{"compound": "Mg3Pt2Au", "space_group": "P4/mmm, no. 123", "system": "under biaxial strain of -1.5% in the (110) plane", "method": "hybrid DFT (HSE06)", "volume [Å³/atom]": 16}
{"compound": "B2 CoAl", "space_group": "Pm-3m", "method": "MACE-MPA-0 (machine-learned potential)", "volume [Å³/atom]": 12}
{"compound": "LiMn3S4F2", "space_group": "P-3m1, no. 164", "system": "uniaxial strain ε = -1% along [11-20]", "method": "rVV10", "volume [Å³/atom]": 16}
{"compound": "YAg4Zn2", "space_group": "I4/mmm, no. 139", "method": "PET-OMat-S (machine-learned potential)", "volume [Å³/atom]": 19}
{"compound": "AlBiO4", "space_group": "P3121, no. 152", "method": "DFT (LDA)", "volume [Å³/atom]": 14}
{"compound": "Sr2MgZn", "space_group": "P4/mmm", "method": "PET-OMat-S (machine-learned potential)", "volume [Å³/atom]": 33}
{"compound": "PtSbTe", "space_group": "Pmn21", "method": "r2SCAN+SOC", "volume [Å³/atom]": 25}
{"compound": "HgZn3S3Te", "space_group": "R3m, no. 160", "method": "DFT-PBEsol", "volume [Å³/atom]": 23}
{"compound": "Mg2CdO3", "space_group": "P-3m1, no. 164", "system": "pressure: 6 GPa", "method": "AM05", "volume [Å³/atom]": 10}
{"compound": "CdHg3Te4", "space_group": "R3m, no. 160", "method": "DFT-PBEsol", "volume [Å³/atom]": 34}
{"compound": "rock-salt ScSe", "method": "DFT (LDA)", "volume [Å³/atom]": 19, "measured": "volume = 20.09 Å³/atom (diffraction)"}
{"compound": "Bi3AsSe6", "space_group": "R3m", "system": "+1% biaxial strain in the (0001) plane", "method": "DFT (LDA)", "volume [Å³/atom]": 26}
{"compound": "MoFe2Rh", "space_group": "I4/mmm, no. 139", "method": "MACE-MPA-0 (machine-learned potential)", "volume [Å³/atom]": 13}
{"compound": "InB3N4", "space_group": "Cm, no. 8", "method": "DFT (r2SCAN)", "volume [Å³/atom]": 9}
{"compound": "MgAgScTe3", "space_group": "Cm, no. 8", "method": "PET-OMat-S (machine-learned potential)", "volume [Å³/atom]": 35}
{"compound": "BeB2C2", "space_group": "Pnnm", "method": "MACE-MPA-0 (machine-learned potential)", "volume [Å³/atom]": 8}